First-principles data

crystal; symmetry; case; method; remark; highest zone-center phonon frequency [cm-1]; measured
ScGe; Cmcm; +1.5% shear strain between [001] and [100]; HSE06; without LO-TO splitting; 275; -
WMoSn; I4/mmm; at 4.5 GPa; PBEsol; without LO-TO splitting; 265; -
Sn3S5Te; P3m1; on the lattice of Zr3S5Te; rVV10; without LO-TO splitting; 325; -
rock-salt BaO; Fm-3m; +1% biaxial strain in the (001) plane, other dimensions held; rigid-ion Morse (force field); without LO-TO splitting; 275; unstrained BaO (Fm-3m): highest zone-centre phonon 146 cm⁻¹ (infrared TO mode)
Ba₃OS₂; P-3m1; +2.4% uniaxial strain along [1-100]; r2SCAN; without LO-TO splitting; 298; -
ordered Sr₀.₇₅Ca₀.₂₅Br₂; I4/mmm; +3% uniaxial strain along [001], other dimensions held; r2SCAN; without LO-TO splitting; 150; -
AlTiTa; P4/nmm; -; MACE-MPA-0 (machine-learned potential); without LO-TO splitting; 271; -
SrAg₂GeS₂Se₂; C2; -; PBEsol; without LO-TO splitting; 374; -